First-principles data

We ran r²SCAN on ZrTiN2 in P2/m and found that its atomic volume is 10.9 Å³/atom.

When cubic LiHfPtGa in No. 216 is calculated with PBEsol, the signed birefringence (n$_{ε}$ − n$_{ω}$) is 0.000.

We ran HSE06 on monoclinic LiSnCl$_{3}$ in No. 6 and found that its density is 2.634 g/cm³, its mean distance to the closest neighbouring atom is 2.416 Å, its unit cell dimension a is 5.742 Å, its unit-cell edge length b is 4.229 Å, its c is 6.171 Å and its β (conventional cell) is 102.6 °.

We ran r²SCAN on HfZrGa2 in C2 and found that its unit cell dimension a is 20.27 Å, its unit-cell edge length b is 5.442 Å, its c is 5.442 Å, its density is 9.054 g/cm³, its mean distance to the closest neighbouring atom is 2.655 Å and its β (conventional cell) is 90.00 °.

We ran PET-OMat-S (machine-learned potential) on orthorhombic Ca$_{4}$Ir$_{2}$RuPtN$_{4}$ in No. 69 and found that its formation energy per atom is -0.67 eV atom⁻¹.

We ran r²SCAN on tetragonal CoPtCuAl$_{5}$ in No. 99 and found that its unit cell dimension a is 2.858 Å, its c is 13.49 Å, its density is 6.816 g/cm³ and its mean distance to the closest neighbouring atom is 2.581 Å.

When rhombohedral MgTi$_{3}$Fe$_{4}$ in No. 166 is calculated with EAM (force field), the B$_{0}$ is 139 GPa.

We ran rigid-ion Morse (force field) on orthorhombic Mg$_{2}$NiO$_{3}$ in No. 71 and found that its Hill shear modulus is 105.6 GPa, its VRH Young's modulus is 264.0 GPa, its Poisson's ratio from the Hill-averaged bulk and shear moduli is 0.250, its longitudinal sound velocity v$_{l}$ (polycrystalline) is 8.331 km/s, its isotropic aggregate V$_{S}$ is 4.809 km/s and its θ$_{D}$^el is 752.7 K.

When gamma-GeTe (1 GPa) is calculated with r²SCAN+rVV10 (remark: doubtful: the cell's symmetry or starting geometry may have kept it from a lower structure), the d$_{min}$(Ge–first shell) is 2.951 Å and the d$_{max}$ from Ge to its first coordination shell is 2.955 Å.

We ran PET-OMat-S (machine-learned potential) on trigonal FeCo$_{4}$Pd in No. 156 and found that its formation energy per atom is 0.05 eV atom⁻¹.

We ran LDA on monoclinic Ti$_{2}$HfS$_{4}$Se$_{2}$ in No. 8 (2 GPa) and found that its mean density of states in a window of roughly ±0.2 eV centred on E$_{F}$ is 0.222 states/eV per atom.

We ran revPBE0 on cubic YGaH$_{6}$ in No. 225 and found that its atomic volume is 14.4 Å³/atom.

Experiment gives NaNbO3 (Pm-3m) at ambient pressure a volume of 12.24 Å³/atom (diffraction). We ran SCAN0 on cubic NaNbO$_{3}$ in No. 221 (8 GPa) and found that its atomic volume is 11.6 Å³/atom.

We ran TM on rhombohedral MoS$_{2}$ in No. 166 and found that its calculated bandgap is 0.00 eV.

We ran HSE06 on hexagonal Pt$_{5}$Cu in No. 187 and found that its calculated bandgap is 0.00 eV.

When ScZrCoZn in P4mm is calculated with MS1, the mean density of states in a window of roughly ±0.2 eV centred on E$_{F}$ is 0.706 states/eV per atom, the average Fermi velocity is 2.902 10⁵ m/s, the spin polarisation near the Fermi level is 1.39 % and the largest atomic spin magnetic moment is 1.485 Bohr magnetons.